Calculated properties

Crystal  Space group  Case  Theory  Remark  Result  expt.
Zr-Pt-Pd compound Zr₆PtPd  Pm3̄  -  EAM (force field)  -  lowest Γ-point phonon frequency excluding acoustic modes (imaginary reported as negative) 51.65 cm^-1  -
Ga₃AlPAs₃  Pmm2  +1.5% biaxial strain parallel to (001), zero out-of-plane strain  r2SCAN  -  static relative permittivity 12.6  -
Ti4Ni4In2BiSb  I-4  -1.5% biaxial strain in the (001) plane, other dimensions held  r2SCAN  without LO-TO splitting  highest Γ-point phonon frequency 279 cm^-1  -
Li2PbGeS4  I-42m  +1.2% uniaxial strain along [001]  PBEsol  -  theoretical band-gap energy 2.12 eV  unstrained Li2PbGeS4 (I-42m): band gap = 2.41 eV
manganese aluminum silicide Mn₂AlSi  P4/mmm  -  PET-OMat-S (machine-learned potential)  -  formation energy per atom -0.35 eV per atom  -
half-Heusler HfPdSn  F-43m  at 1 GPa  r²SCANh  -  theoretical lowest direct bandgap 2.004 eV  -
VPSe  Immm  -  HSE06  -  DOS near E_F (about ±0.2 eV) 0.145 states/eV per atom; spin polarisation in the vicinity of the Fermi level 50.49 %; maximum site-projected spin moment 1.175 μ_B  -
ScInN2  I41/amd  +0.75% biaxial strain in the (001) plane  r2SCAN  -  strain energy E_s 1.182 meV per atom; ⟨σ_∥⟩ (tension positive) 2.305 GPa  -
ordered PbS₀.₂Se₀.₈  C2/m  -  HSE06  doubtful  harmonic mean of the directional hole effective masses 0.134 m_0  -
magnesium aluminum gallium selenide Mg₃AlGaSe₆  R3m  -  MACE-MPA-0 (machine-learned potential)  -  average volume per atom 25.3 Å³ per atom  -
strontium magnesium oxide Sr₃MgO  Pm3̄m  -  SevenNet-0 (machine-learned potential)  -  G_H 15.03 GPa; Young's modulus E in the Hill approximation 39.51 GPa; c11 47.97 GPa; c12 29.27 GPa; c44 20.66 GPa; highest Gamma-point phonon wavenumber of the calculated cell 170.1 cm^-1  -
yttrium scandium indium nitride YSc₂InN₄  Pmm2  +1% biaxial strain parallel to (010)  r2SCAN  -  unit cell dimension a 3.324 Å; b 4.630 Å; c lattice constant 6.636 Å; mass density 5.686 g/cc; average distance from each atom to its closest neighbor 2.290 Å; shortest Sc nearest-neighbour distance 2.267 Å  -